First-principles data

monoclinic Ag2HgSiSTe3 (#8) by HSE06 => formation enthalpy -0.26 eV per atom
monoclinic In4N2PSb (#8) by r2SCAN (remark: without LO-TO splitting) => maximum zone-center phonon frequency (no LO-TO splitting) 508 cm^-1
trigonal SrCa2As2 (#164) by PBEsol => lowest optical phonon frequency at Γ (imaginary shown as negative) 96.76 cm^-1, ⟨ε∞⟩ 7.498, direction-averaged n(0) 2.738, birefringence Δn (ne − no) 0.109
trigonal InGa2N2As (#156) by SevenNet-l3i5 (machine-learned potential) => elastic stiffness constant C44 28.47 GPa, Poisson's ratio (Hill) 0.339, empirical Vickers hardness estimate 4.967 GPa, longitudinal wave speed cL in a polycrystal 4.780 km/s, transverse sound velocity vt of the polycrystalline aggregate 2.361 km/s, elastic-constant Debye temperature TD 308.4 K
tetragonal Cd4SnTe5 (#139), with the lattice vectors of Ca4SnTe5 by r2SCAN => lowest optical phonon frequency at Γ (imaginary shown as negative) -43.32 cm^-1
Cs2KOI (P4/mmm) by LDA => electron band mass 0.31 mₑ
rhombohedral Ba3Bi2 (#148) by HISS+SOC (remark: doubtful: the gap is so narrow that the bands may be crossed or inverted) => calculated band gap Eg 0.12 eV
ZrSe2I2 (C2/m), +2% biaxial strain in the (001) plane, other dimensions held by DD-r2SCANH => calculated direct gap Eg,dir 2.456 eV
triclinic phosphorus(III) chloride (#2) by r2SCAN+D3(BJ) => lowest optical phonon frequency at Γ (imaginary shown as negative) 31.60 cm^-1
orthorhombic Ba2Cu3O5 (#65) by r2SCAN => formation enthalpy -1.59 eV per atom
monoclinic lead(II) metavanadate (#12) by HSEsol => calculated direct gap Eg,dir 3.351 eV [experiment: PbV2O6 (Pnma): band gap 2.6 eV]
trigonal RhAuSn2 (#164) by MACE-MPA-0 (machine-learned potential) => elastic stiffness constant C44 36.18 GPa, Poisson's ratio (Hill) 0.370, longitudinal wave speed cL in a polycrystal 3.631 km/s, transverse sound velocity vt of the polycrystalline aggregate 1.647 km/s, elastic-constant Debye temperature TD 199.6 K